Ca5(BO3)3F (Cm)
functional: HSE
electronic permittivity: 2.67
refractive index: 1.63
birefringence: 0.051
reflectance below the gap: 0.058
electronic polarisability: 19.3 Å³ per formula unit
experiment: size of the birefringence = 0.053 (single crystal, at 589 nm)

orthorhombic As3OSr3Ta (Pnma)
functional: HSE
electronic permittivity: 6.49
refractive index: 2.55
birefringence: 0.350
reflectance below the gap: 0.190
electronic polarisability: 34.1 Å³ per formula unit

LuCuO3 (Pnma)
functional: r²SCAN
electronic permittivity: 9.95
ionic permittivity: 7.75
refractive index: 3.15
birefringence: 0.309
reflectance below the gap: 0.269
electronic polarisability: 9.66 Å³ per formula unit

triclinic Bi2GaMnO6 (P1)
functional: r2SCAN+U and HSE06
electronic permittivity: 5.64
ionic permittivity: 35.5
refractive index: 2.38
birefringence: 0.183
reflectance below the gap: 0.166
electronic polarisability: 18.0 Å³ per formula unit

AuBrF6 (P21)
functional: HSE
electronic permittivity: 2.65
refractive index: 1.63
birefringence: 0.318
reflectance below the gap: 0.057
electronic polarisability: 10.3 Å³ per formula unit

rhombohedral Al3B4LaO12 (R32)
functional: r²SCAN
electronic permittivity: 3.16
ionic permittivity: 9.96
refractive index: 1.78
birefringence: 0.078
reflectance below the gap: 0.078
electronic polarisability: 18.6 Å³ per formula unit

CuFeCr4S8 (F-43m)
functional: r2SCAN+U and HSE06
electronic permittivity: 10.3
ionic permittivity: 2.80
refractive index: 3.22
birefringence: 0.000
reflectance below the gap: 0.276
electronic polarisability: 44.6 Å³ per formula unit
experiment: Fe0.5Cu0.5Cr2S4 (alloy, Fd-3m): electronic permittivity = 15.5 (infrared reflectivity fit with Drude)

monoclinic LaO8P2V (C2)
functional: r2SCAN+U and HSE06
electronic permittivity: 3.15
ionic permittivity: 8.86
refractive index: 1.77
birefringence: 0.062
reflectance below the gap: 0.078
electronic polarisability: 15.1 Å³ per formula unit